Computed values

When the (110) surface of MnFe3PtPd (Pmm2, #25) (d_slab = 4.3 Å) is calculated with vdW-DF, the net magnetic moment is 2.28 μB per atom. When a (110) slab of LaO (thickness ~10 Å, Nd replacing the outermost La atoms) is calculated with DFT (PBEsol), the net magnetic moment is 0.47 μB per atom. We ran DFT (PBEsol) on the (001) surface of Ni4Al (Imma) (11.9 Å film) and found that its net magnetic moment is 0.17 μB per atom. When MnNi6Ga (P-6m2) is calculated with rev-vdW-DF2, the net magnetic moment is 0.62 μB per atom. We ran HSE12s on CuTa2O6 (P-1, #2) (remark: not the ground state) and found that its net magnetic moment is 0.11 μB per atom. When the (110) surface of Ta5Fe (P4/mmm, #123) (d_slab = 9.0 Å) is calculated with AM05, the net magnetic moment is 0.10 μB per atom. When RbGdTe4 (P4/nbm, #125) is calculated with HSE06 hybrid DFT, the net magnetic moment is 1.17 μB per atom. When a (0001) slab of CoCu4 (roughly 10 Å in thickness, corresponding to a {111} face of the cubic parent) is calculated with HSE03, the net magnetic moment is 0.39 μB per atom. When the (110) surface of Fe4PtNi (Pmmm) (8.3 Å film) is calculated with HSE12s, the net magnetic moment is 2.37 μB per atom. We ran DFT (PBEsol) on Ru2Ni3Pt5Pd2 (Imm2, #44) and found that its net magnetic moment is 0.01 μB per atom. When BaCaMn4Bi4 (Pm) is calculated with optB88-vdW (remark: not the ground state), the net magnetic moment is 1.54 μB per atom. When the (010) surface of CoCu2Al (C2/m) (8.1 Å film) is calculated with r²SCAN+rVV10, the net magnetic moment is 0.33 μB per atom. We ran HSE06 hybrid DFT on RhAg2F8 (C2/m, #12) and found that its net magnetic moment is 0.27 μB per atom. When a (11-20) slab of TiAuAl (thickness ~11 Å, Ga replacing the outermost Al atoms) is calculated with r2SCAN meta-GGA, the net magnetic moment is 0.31 μB per atom. When Fe5Co4Ni (P4/m, #83) is calculated with r²SCAN+rVV10, the net magnetic moment is 2.33 μB per atom. Experimentally, Fe5Co4Ni (alloy, Im-3m) has a saturation moment per atom of 2.126 μB (300 K, VSM saturation at room temperature). When NaFeO6I (P312, #149) is calculated with HSE06 hybrid DFT, the net magnetic moment is 0.22 μB per atom.